DFT-PBEsol run on Mg2Tl [P31m], neutral Tl vacancy (site 2 of 2), 54-atom cell, Mg-rich (remark: doubtful) finished: E_f = 0.84 eV
BEEF-vdW run on tetragonal Ti2Ag [I4/mmm], Na_Ti defect, 1 out of 18 (remark: doubtful: it includes the strain energy of another functional's geometry) finished: substitution energy = 2.01 eV
hybrid DFT (HSE06) run on LaRu2Ga2B [P4/mmm], neutral Ga-on-B antisite, 24-atom cell finished: electronic DOS in a window of about ±0.4 eV centered on the Fermi energy = 0.228 states/eV per atom
DFT-PBEsol run on cubic Rh6Al2B(111) [Fm-3m], 18.0 Å thick layer finished: electronic DOS in a window of about ±0.2 eV centered on the Fermi energy = 0.710 states/eV per atom
DFT-PBEsol run on Y3GeTe2 [P-3m1], neutral H interstitial, 24-atom cell finished: electronic DOS in a window of about ±0.4 eV centered on the Fermi energy = 0.303 states/eV per atom
optB88-vdW run on ZrTiAg, (101) film, about 10 Å thick finished: electron work function = 3.50 eV
DFT-PBEsol run on monoclinic SrY3Pd4 [Cm] (remark: doubtful: it relaxed to a cell whose proportions differ from the given one's by over 8%) finished: electronic DOS in a window of about ±0.4 eV centered on the Fermi energy = 0.628 states/eV per atom, energy of mixing ΔE_mix (reference states: YPd and SrPd, both in space group Cmcm) = 42.04 meV atom⁻¹
hybrid DFT (HSE06) run on hexagonal TaZn3(0001) [P6_3/mmc], 11.1 Å thick layer (remark: doubtful: it includes the strain energy of another functional's geometry) finished: γ_surf = 1.84 J/m²
r2SCAN+SOC run on tetragonal AgSn4Se5(110) [I4/m], 19.6 Å thick layer (remark: doubtful: it includes the strain energy of another functional's geometry) finished: γ_surf = 0.25 J/m²
HISS run on AgAlO2 [Pna21], Zn substituting for Al, 1 in 8 finished: calculated largest eigenvalue gap in the neighborhood of the Fermi level = 1.492 eV, calculated E_LUMO − E_HOMO = 1.335 eV, cell spin magnetic moment = 1 μB, max. atomic spin moment m_s = 0.508 μB [observed: AgAlO2 (Pna21): optical gap 2.8 eV (give or take 0.1, at an unstated temperature, by diffuse reflectance, on a powder)]
hybrid DFT (HSE06) run on tetragonal Nb2CrRuN2(110) [P4mm], 4.3 Å thick layer (remark: doubtful: it includes the strain energy of another functional's geometry) finished: γ_surf = 2.08 J/m²
hybrid DFT (HSE06) run on YMo2W2Cu3O12 [C2/m] finished: electronic DOS in a window of about ±0.4 eV centered on the Fermi energy = 0.126 states/eV per atom, spin polarization near the Fermi level = -22.00 %, energy of mixing ΔE_mix (reference states: YW4Cu3O12 and YMo4Cu3O12, both in space group Im-3) = -98.95 meV atom⁻¹
DFT (r2SCAN) run on Cd4OF6 [P42/nmc], S substituting for F (site 1 of 2), 1 in 24 (remark: doubtful) finished: calculated largest eigenvalue gap in the neighborhood of the Fermi level = 1.373 eV
DFT-PBEsol run on triclinic LaPd8In2 [P-1] finished: a-axis length = 4.140 Å, cell length b = 6.481 Å, unit-cell parameter c = 7.489 Å
PET-OMAD-S (machine-learned potential) run on tetragonal HfGeS [P4/nmm] finished: E_form = -1.18 eV per atom
DFT-PBEsol run on monoclinic BaCuBiTe3(010) [P2_1/m], 4.4 Å thick layer finished: γ_surf = 0.35 J/m²
N12-SX run on monoclinic InGa2Al3P6(100) [C2], 17.6 Å thick layer finished: electron affinity χ = 4.03 eV
HSE06+D3(BJ) run on monoclinic FeTaTe3 [P2_1/m], sheet, 1 ML finished: electronic DOS in a window of about ±0.2 eV centered on the Fermi energy = 0.220 states/eV per atom, max. atomic spin moment m_s = 2.904 μB
hybrid DFT (HSE06) run on Ca2CoTeO6 [P21/c] finished: E_form = -2.09 eV per atom
HSE12 run on Hf2AlC MAX phase(11-20), 4.9 Å thick layer (remark: doubtful: it includes the strain energy of another functional's geometry) finished: γ_surf = 2.59 J/m²
DFT (r2SCAN) run on Si5C [Cmc21], Ge substituting for C, 1 in 6 finished: a-axis length = 3.617 Å, cell length b = 9.966 Å, unit-cell parameter c = 12.30 Å, mean dopant–neighbour distance over the 4 closest atoms = 2.398 Å, volume change per atom = 3.707 %
optPBE-vdW run on hexagonal Pt3In2 [P6_3/mmc] finished: electronic DOS in a window of about ±0.4 eV centered on the Fermi energy = 0.233 states/eV per atom
BEEF-vdW run on tetragonal Ca2LaCu [P4mm] finished: electronic DOS in a window of about ±0.4 eV centered on the Fermi energy = 1.194 states/eV per atom
BEEF-vdW run on Ca2CuZn4Si3 [C222], Sn substituting for Si (4-fold site), 1 in 9 finished: electronic DOS in a window of about ±0.4 eV centered on the Fermi energy = 0.275 states/eV per atom
DFT (LDA) run on Ni2AgAl3 [P4/mmm], neutral N interstitial, 24-atom cell, from the pure elements (remark: doubtful: it includes the strain energy of another functional's geometry) finished: E_f = 0.36 eV
DFT (r2SCAN) run on Ta5Mo [P-3m1], (10-10) surface, 12.0 Å film finished: nearest-neighbor distance averaged over all atoms = 2.748 Å, film thickness (nucleus to nucleus) = 10.51 Å, shortest nearest-neighbor distance = 2.639 Å
HISS run on NbNiSi [Pnma] finished: cell volume per atom = 13.1 Å^3/atom
r2SCAN+SOC run on tetragonal BaPd2SnSb [P4/nmm], v_Ba^{×} defect, periodic cell with 30 atoms finished: electronic DOS in a window of about ±0.4 eV centered on the Fermi energy = 0.528 states/eV per atom
PET-MAD-S 1.6 (machine-learned potential) run on monoclinic CaZr5N6 [C2/m] finished: Hill-averaged shear modulus G_H = 141.2 GPa, aggregate Young's modulus Y (VRH) = 344.6 GPa, ν_H = 0.220, polycrystalline longitudinal elastic wave velocity v_l = 7.787 km/s, polycrystalline shear wave velocity = 4.663 km/s, Θ_D (elastic) = 664.2 K
DFT (r2SCAN) run on orthorhombic SrO2 [Cmcm], Ca_Sr defect, 1 out of 12 finished: a-axis length = 5.093 Å, cell length b = 8.271 Å, unit-cell parameter c = 4.870 Å, mean dopant–neighbour distance over the 8 closest atoms = 2.457 Å, volume change per atom = -1.625 %
HSEsol run on Pd2Ni3GeSi3 [Amm2], (010) surface, 5.4 Å film finished: electronic DOS in a window of about ±0.2 eV centered on the Fermi energy = 0.437 states/eV per atom
optB86b-vdW run on monoclinic BeAs2(001) [P2_1/c], 11.0 Å thick layer finished: IP = 5.26 eV